{"formula": "Ti₂RuO₆", "sg": "P4₂/mnm, tetragonal", "xc": "r2SCAN+U", "enthalpy of formation [eV per atom]": -2.52}
{"formula": "NbCoSn", "sg": "F-43m, cubic", "measured": "density 8.54 g/cm³ (MgAgAs type, X-ray density)", "xc": "r2SCAN", "mass per unit volume [g cm⁻³]": 8.62, "signed distance to the hull of all other phases (positive above) [meV atom⁻¹]": -157, "cohesive energy [eV per atom]": 5.11}
{"formula": "NF₃", "sg": "I-43m, cubic", "xc": "the Bethe-Salpeter equation for an X-ray absorption spectrum (on r2SCAN's bands)", "F K-edge XANES first-peak cross section (BSE) [Mb]": 4.77}
{"formula": "NdN", "sg": "P6₃mc, hexagonal", "xc": "HSE06", "remark": "4f levels left out", "theoretical minimum direct band gap [eV]": 2.57, "theoretical band gap with SOC [eV]": 2.27}
{"formula": "Sr2HfTe4", "sg": "Pbam", "case": "(010) surface", "xc": "r2SCAN+rVV10", "surface formation energy [J/m²]": 0.52}
{"formula": "BiSbO₂S(010) surface", "sg": "Cmc2₁, orthorhombic", "xc": "r2SCAN", "surface formation energy [J/m²]": 0.42}
{"formula": "LaNiBC", "sg": "P4/nmm, tetragonal", "xc": "r2SCAN", "enthalpy of formation [eV per atom]": -0.40}
{"formula": "La₄Rh₃", "sg": "I-43d, cubic", "xc": "r2SCAN", "net magnetization [Bohr magnetons per atom]": 0.00}
{"formula": "KNa₄LiAlAs₃", "sg": "P-1, triclinic", "xc": "r2SCAN", "enthalpy of formation [eV per atom]": -0.64}
{"formula": "ZrTaB₄", "sg": "R-3m, rhombohedral", "xc": "r2SCAN", "enthalpy of formation [eV per atom]": -0.87}
{"formula": "AgGaTe₂(110) surface", "sg": "I-42d, tetragonal", "xc": "r2SCAN+rVV10", "surface formation energy [J/m²]": 0.40}
{"formula": "K11In(PO4)4", "sg": "P1", "xc": "r2SCAN+rVV10", "K0 [GPa]": 39}
{"formula": "Na₂NiTiO₄", "sg": "P2/c, monoclinic", "xc": "HSE06", "remark": "with a line 91% as strong at 281 cm⁻¹", "HSE06 frequency of the strongest IR mode [1/cm]": 335}
{"formula": "RbScF3", "sg": "R-3m", "xc": "r2SCAN", "K0 [GPa]": 65}
{"formula": "Sr₃LaBi₃", "sg": "R3c, rhombohedral", "case": "temperature: 600, bands: hse06, carriers: electrons, doping: 19", "xc": "AMSET without the carriers' screening of phonons (r2SCAN's bands fitted to HSE06's, with spin-orbit coupling)", "electron mobility at 600 K (AMSET) [cm² V⁻¹ s⁻¹]": 14, "μe (AMSET, 600 K, second-best axis) [cm² V⁻¹ s⁻¹]": 7, "fraction of electron scattering due to polar phonons in the pure crystal at 600 K [%]": 93, "1/τ_POP (electrons, pure crystal, 600 K) [per ps]": 184.3, "AMSET-calculated mobility at 600 K for an electron concentration of 10¹⁹ cm⁻³ [cm² V⁻¹ s⁻¹]": 13, "electrical conductivity at an electron concentration of 10¹⁹ cm⁻³ and 600 K (AMSET) [S/cm]": 43}
{"formula": "In3GeO6", "sg": "Cmc21", "xc": "r2SCAN", "resistivity ρ at 300 K [micro-ohm cm]": 31.6}
{"formula": "WC-type MoN", "sg": "P-6m2", "measured": "MoN (P63mc): shear modulus 190 GPa (ultrasonic sound velocities)", "xc": "PBEsol", "modulus of elasticity in shear [GPa]": 186, "Young's modulus E [GPa]": 480}
{"formula": "SrZnSbAs", "sg": "I4/mmm", "xc": "r2SCAN+rVV10", "net magnetization [Bohr magnetons per atom]": 0.00}
{"formula": "ScSbSe(111) surface", "sg": "P4/nmm, tetragonal", "xc": "r2SCAN", "surface formation energy [J/m²]": 0.57}
{"formula": "Al₃B₈", "sg": "Fmmm, orthorhombic", "xc": "PBEsol", "modulus of elasticity in shear [GPa]": 120, "Young's modulus E [GPa]": 295}
{"formula": "MgNiO2", "sg": "P4/mmm", "xc": "r2SCAN+U, from the elastic constants", "longitudinal sound velocity vl (polycrystalline average) [km/s]": 8.26, "vt (polycrystal) [km/s]": 4.88, "θD from the elastic constants Cij [K]": 769}
{"formula": "V₆O₇", "sg": "R-3, rhombohedral", "case": "double counting: following, bands: r2scan, kelvin: 600", "xc": "r2SCAN+DMFT at 600 K, paramagnetic, with an assumed rate for phonons", "DFT+DMFT thermopower S(600 K) [μV/K]": 85}
{"formula": "2H-AgGaO2", "sg": "P63/mmc", "xc": "r2SCAN+rVV10", "enthalpy of formation [eV per atom]": -1.47}
{"formula": "PbReO₃F₃", "sg": "R3, rhombohedral", "xc": "r2SCAN+rVV10", "mass per unit volume [g cm⁻³]": 7.79, "signed distance to the hull of all other phases (positive above) [meV atom⁻¹]": -32, "cohesive energy [eV per atom]": 4.96}
{"formula": "Fe₂MnGa", "sg": "P4/mmm, tetragonal", "xc": "r2SCAN", "mass per unit volume [g cm⁻³]": 7.78, "signed distance to the hull of all other phases (positive above) [meV atom⁻¹]": 30, "cohesive energy [eV per atom]": 3.96, "density of states at the Fermi level [per eV per atom]": 0.57}
{"formula": "ZrSnO4", "sg": "Pmmm", "xc": "r2SCAN", "K0 [GPa]": 209}
{"formula": "LiTaO₂", "sg": "R-3m, rhombohedral", "xc": "r2SCAN+rVV10", "K0 [GPa]": 176}
{"formula": "V2SiO4", "sg": "Pmma", "xc": "r2SCAN+U", "atomic volume [Å³/atom]": 10.6}
{"formula": "Fe3CoSi4", "sg": "R3", "xc": "r2SCAN", "maximum on-site magnetic moment [μ_B]": 1.14, "Js [T]": 0.43, "magnitude of the spin polarization at the Fermi level [%]": 71, "energy of the lowest non-ferromagnetic order relative to the ferromagnetic state [meV per magnetic atom]": 29}
{"formula": "V₃SbO₁₀(001) surface", "sg": "P4/n, tetragonal", "xc": "r2SCAN+rVV10", "remark": "may be polar", "surface formation energy [J/m²]": 0.86}
{"formula": "Rb₄Au₇Sn₂", "sg": "R-3m, rhombohedral", "xc": "r2SCAN", "theoretical band gap [eV]": 0.00}
{"formula": "BaNbO₂N", "sg": "P4mm, tetragonal", "measured": "BaNbO2N (alloy, Pm-3m): band gap 1.7 eV", "xc": "r2SCANh", "theoretical band gap [eV]": 2.65}